Computed values

At the DFT-r2SCAN level, Pb2MgF6 (I4/mmm) shows a volume of 13.4 Å³/atom.
At the DFT-r2SCAN level, LiCuSe (Pnma) shows a volume of 19.3 Å³/atom.
At the r2SCAN+U level, FeClF (P4_2/mmc) shows a volume of 17.1 Å³/atom.
According to DFT-r2SCAN, NaSnSb (P6_3mc) has a volume of 31.8 Å³/atom.
According to r2SCAN+rVV10, chalcopyrite TlCuS2 has a volume of 21.9 Å³/atom. When TlCuS2 (I-42d) is measured, the volume is 21.87 Å³/atom (diffraction).
According to DFT-r2SCAN, ZnCrMoS4 (Imm2) has a volume of 18.2 Å³/atom.
At the DFT-r2SCAN level, Ti3Cu4 (I4/mmm) shows a volume of 13.7 Å³/atom. In the lab, it shows a volume of 13.86 Å³/atom (diffraction).
According to r2SCAN+rVV10, GeWO3 (C2/m) has a volume of 13.5 Å³/atom.
According to DFT-r2SCAN, Lu2Au (Pnma) has a volume of 24.2 Å³/atom.
At the DFT-r2SCAN level, Lu2Sn3Ge (P21/m) shows a volume of 23.7 Å³/atom.
At the r2SCAN+U level, Ba3MnNb2O9 (P-3m1) shows a volume of 14.1 Å³/atom. Experimentally, Ba3MnNb2O9 (P-3m1) has a volume of 13.93 Å³/atom (diffraction).
At the DFT-r2SCAN level, RbNiFeCl6 (P312) shows a volume of 27.6 Å³/atom.
According to DFT-r2SCAN, Cd2Pt3O8 (C2/m) has a volume of 11.7 Å³/atom.
At the r2SCAN+U level, Cs2FeBO4 (F-43m) shows a volume of 15.1 Å³/atom.
At the DFT-r2SCAN level, Mn2B (P-62m) shows a volume of 9.6 Å³/atom. In experiments on Mn2B (I4/mcm), the volume is 9.29 Å³/atom (diffraction).
According to DFT-PBE, Zr2AlSi (Amm2) has a volume of 18.9 Å³/atom.
At the DFT-r2SCAN level, Rb2ScReO6 (P-31c) shows a volume of 16.2 Å³/atom.
According to r2SCAN+rVV10, Nb2OTe2 (I4/mmm) has a volume of 23.5 Å³/atom.
At the DFT-PBEsol level, U3Rh4Ge4 (Immm) shows a volume of 17.4 Å³/atom.
According to DFT-r2SCAN, MoB (I41/amd) has a volume of 10.3 Å³/atom. In experiments on it, the volume is 10.23 Å³/atom (diffraction).
According to rev-vdW-DF2, Tl2ZrBr6 (P4/mnc) has a volume of 32.0 Å³/atom.
At the r2SCAN+rVV10 level, Mg2PCl (R-3m) shows a volume of 20.0 Å³/atom.
According to DFT-r2SCAN, CsKVF7 (Pmmn) has a volume of 17.2 Å³/atom.
At the DFT-r2SCAN level, SrNi5Si3 (Cmcm) shows a volume of 14.0 Å³/atom.